Computed values

PBEsol+D3 predicts that tetragonal MgF2 has an average electron effective mass of 0.52 m_e.
PBE gives NaNCO [R3m] (+2% biaxial strain in the (0001) plane) an average electron effective mass of 0.65 m_e.
LDA+SOC gives antifluorite Li2Se (ε_biax = +1% in the (001) plane) an average electron effective mass of 0.38 m_e.
mBJ predicts that SiC [P3m1, trigonal] (P = 2.5 GPa) has an average electron effective mass of 0.39 m_e. Experiment gives SiC (alpha, wurtzite, P63mc) at ambient pressure an electron mass of 0.6 m_e (300 K).
PBE+D3 predicts that GeC [R-3m, rhombohedral] has an average electron effective mass of 0.30 m_e.
LAK predicts that SrGaSnH [P3m1] (on the lattice of SrGaGeH) has an average electron effective mass of 0.33 m_e.
PBEsol gives wurtzite ZnS [P6_3mc, hexagonal] (P = 2.5 GPa) an average electron effective mass of 0.18 m_e. Experiment gives ZnS (P63mc) at ambient pressure an electron mass of 0.28 m_e (experimental value quoted from Madelung's 1992 compilation).
PBEsol gives ordered In0.5Al0.5N [R3m, rhombohedral] (ε_biax = +0.8% in the (0001) plane) an average electron effective mass of 0.13 m_e.